Calculated properties

1. FePt₂B in Pnma, No. 62, with the lattice vectors of FeCo₂B: SOGGA DOS within ~0.4 eV of EF 0.724 states/eV per atom, spin polarization near the Fermi level -16.38 %, largest local spin magnetic moment μ_spin 1.232 Bohr magnetons
2. Mg₃N₂ in P3̄m1, No. 164, +3% (112̄0) biaxial strain, out-of-plane dimension fixed: r2SCAN average electron effective mass 0.18 m₀
3. VAg₅ in P2/m, No. 10, pressurized to 6 GPa: PBEsol DOS within ~0.4 eV of EF 0.614 states/eV per atom, largest local spin magnetic moment μ_spin 2.455 Bohr magnetons
4. WAlO₄ in Cmmm, No. 65, uniaxially strained by -1.5% along [010]: PBEsol DOS within ~0.2 eV of EF 0.215 states/eV per atom, elastic strain energy 2.694 meV per atom, uniaxial tensile stress (negative in compression) -5.915 GPa
5. Sr₆Al₂O in Fm3̄m, No. 225: MACE-MPA-0 (machine-learned potential) (remark: without LO-TO splitting) highest-frequency Γ mode without LO–TO splitting 217 cm⁻¹
6. Nb₄WCr₃N₄ in Amm2, No. 38, uniaxially strained by -0.5% along [100]: r2SCAN DOS within ~0.4 eV of EF 0.347 states/eV per atom, elastic strain energy 0.428 meV per atom, uniaxial tensile stress (negative in compression) -2.401 GPa
7. Be2SeS in P-4m2: SCAN+rVV10 formation energy -1.1 eV per atom
8. ordered Ta₀.₅Nb₀.₅As in Imm2, No. 44, +1.2% (001) biaxial strain: vdW-DF2 elastic strain energy 4.071 meV per atom, ⟨σ∥⟩ (tension positive) 2.934 GPa
9. La₂InO₂ in I4/mmm, No. 139: LDA (remark: doubtful: it relaxed to a cell whose proportions differ from the given one's by over 8%) atomic volume 22 Å³/atom
10. Sn₂Se in P6₃/mmc, No. 194: optB88-vdW atomic volume 29 Å³/atom
11. Zr4GaSi in I422: PBEsol elastic modulus C33 226.4 GPa, elastic modulus C44 101.1 GPa, Poisson's ratio νH in the Hill approximation 0.240, longitudinal sound speed in the polycrystalline material 5.861 km s⁻¹, aggregate shear-wave velocity VS 3.426 km s⁻¹, elastic Debye temperature θD 421.9 K
12. MnAlB in C2/m, No. 12, +2.4% (001) biaxial strain: PBEsol atomic volume 11 Å³/atom
13. MgHgS2 in P3m1: LDA average electron effective mass 0.11 m₀
14. BaTiAs2O8 in P-3, +4.5% biaxial strain in the (0001) plane, other dimensions held: ωB97X calculated energy band gap 9.5 eV
15. CdN₆ in P2₁/c, No. 14, with the lattice vectors of ZnN₆: HSE06+D3(BJ) calculated minimum direct band gap 4.077 eV
16. MoPtTe₄ in P6̄m2, No. 187: rev-vdW-DF2 formation energy -0.1 eV per atom
17. Mo₂Ti₂S₃Te₅ in P3m1, No. 156: rVV10 lowest zone-centre optic mode frequency (negative when imaginary) 13.01 cm⁻¹
18. C₁₀H₁₂Cl₂AgN₄O₂ in P1̄, No. 2, pressurized to 6 GPa: rVV10 atomic volume 9 Å³/atom
19. RhSn2 in I4/mcm, +2% biaxial strain in the (110) plane: PBEsol atomic volume 20 Å³/atom [observed: unstrained RhSn2 (I4/mcm): volume = 19.37 Å³/atom (diffraction)]
20. ordered Cd₀.₅Zn₀.₅S in P3m1, No. 156, -1% (0001) biaxial strain: LDA average electron effective mass 0.15 m₀
21. WVS₂Se₂ in P3m1, No. 156: LAK DOS within ~0.2 eV of EF 0.553 states/eV per atom
22. C₁₀H₇Sb₃ in P1̄, No. 2: optB88-vdW calculated minimum direct band gap 1.074 eV
23. Fe₂InSi in P4/mmm, No. 123, in the ferromagnetic phase: PBEsol atomic volume 13 Å³/atom
24. HgCdSeTe in P4̄m2, No. 115, Pmm2 ordered phase, 33% dissimilar pairs: PET-OMat-S (machine-learned potential) atomic volume 33 Å³/atom